Simulation summary

[HSE06@PBE] tungstenite (tungsten disulfide) in P6_3/mmc, 2D form, 3-layer: electron affinity χ = 3.67 eV; vs experiment: WS2 (R3m): electron affinity = 3.62 eV (film, 1 layer, inverse photoemission with UPS)
[DFT-PBE] ordered W0.5Mo0.5O3 in Pmc2_1, 2D form, 1-layer (remark: doubtful): electron affinity χ = 7.53 eV
[DFT-PBE] vacancy-ordered double perovskite Cs2PbCl6 in Fm-3m, (110) surface, 7.6 Å film: electron affinity χ = 5.62 eV
[HSE06@PBE] AlInO3(10-10) surface in P6_3/mmc, film thickness 11.3 Å: electron affinity χ = 3.88 eV
[rev-vdW-DF2] ZnCl2 in R-3m, sheet, 1 layer: electron affinity χ = 3.52 eV
[DFT-HSE06] SnSi2 in C2/m, (100) surface, 18.5 Å film, hydrogen-capped: electron affinity χ = 3.64 eV
[PBE0@PBE] ordered Mg0.5Zn0.5Se(11-20) surface in P3m1, film thickness 6.1 Å: electron affinity χ = 2.82 eV
[DFT-PBE] CuPt-ordered In0.5Ga0.5Sb(11-20) surface, film thickness 4.5 Å: electron affinity χ = 3.82 eV
[DFT-PBEsol] ordered Hf0.5Zr0.5O2(100) surface in Pmmn, film thickness 5.4 Å: electron affinity χ = 2.15 eV
[HSE06@PBE] GaAlSb2 in R3m, (11-20) surface, 8.7 Å film: electron affinity χ = 3.80 eV
[DFT-PBEsol] rutile-type silica(100) surface, film thickness 12.7 Å: electron affinity χ = 4.01 eV; vs experiment: SiO2 (phase not stated): electron affinity = 0.9 eV
[PBE0@PBE] β-GaS in P63/mmc, sheet, 1 layer: electron affinity χ = 3.15 eV
[rev-vdW-DF2] CsHgSe3Y(110) surface in Cmcm, film thickness 8.1 Å: electron affinity χ = 3.15 eV
[WC] NaZnSb (sodium zinc antimonide) in P4/nmm, (100) facet, film thickness 4.4 Å: electron affinity χ = 2.64 eV
[revTPSS] MgCd2SeTe2 in P3m1, (11-20) surface, 8.9 Å film: electron affinity χ = 3.63 eV
[DFT-PBE] CdHgS2 in P3m1, (11-20) surface, 8.3 Å film: electron affinity χ = 4.51 eV
[DFT-PBE] ordered Hg0.5Zn0.5Se(11-20) surface in P3m1, film thickness 4.1 Å: electron affinity χ = 3.46 eV
[HSE06@PBE] InBr in Cmcm, sheet, 2 layers: electron affinity χ = 2.83 eV
[DFT-PBE] α-germanium telluride(11-20) surface, film thickness 8.3 Å: electron affinity χ = 3.91 eV; vs experiment: GeTe (R3m): electron affinity = 4.2 eV (2e+20 carriers per cm³, from Al-Al2O3-GeTe junction, tunnelling)
[rev-vdW-DF2] 2H-tungsten ditelluride, 2D form, 2-layer: electron affinity χ = 3.85 eV
[PBE0@PBE] zinc-blende GaN in F-43m, (110) surface, 6.4 Å film: electron affinity χ = 3.50 eV; vs experiment: GaN (P63mc): electron affinity = 4.1 eV
[DFT (LDA)] BiSbSeTe2 in R3m, 2D form, 3-layer (remark: doubtful): electron affinity χ = 4.57 eV
[PBE0@PBE] Cs2O in R-3m, (11-20) surface, 6.4 Å film: electron affinity χ = 1.12 eV; vs experiment: Cs2O (R-3m): electron affinity = 0.6 eV (n-type)
[DFT-r2SCAN] CuInTe2 in I-42d, (110) surface, 4.5 Å film: electron affinity χ = 3.83 eV
[PBE0@PBE] ordered Cd0.5Zn0.5S(11-20) surface in P3m1, film thickness 7.9 Å: electron affinity χ = 3.28 eV
[DFT (LDA)] RbGaF4 in I-4m2, (100) surface, 3.7 Å film: electron affinity χ = 3.54 eV
[DFT-HSE06] W3Se5S, sheet (remark: doubtful): electron affinity χ = 3.65 eV
[DFT-PBEsol] AlGaN3Sc(010) surface in Imm2, film thickness 4.3 Å: electron affinity χ = 2.51 eV
[DFT-HSE06] polar orthorhombic zirconia(100) surface, film thickness 13.3 Å: electron affinity χ = 3.13 eV; vs experiment: ZrO2 (phase not stated): electron affinity = 2.4 eV
[DFT-HSE06] wurtzite MgTe in P63mc, (11-20) surface, 11.4 Å film: electron affinity χ = 2.97 eV
[PBEsol0] stranskiite (As2CuO8Zn2), (001) facet, film thickness 6.3 Å: electron affinity χ = 4.87 eV
[DFT-PBEsol] SnSi3C4 in P3m1, (11-20) surface, 8.0 Å film: electron affinity χ = 4.73 eV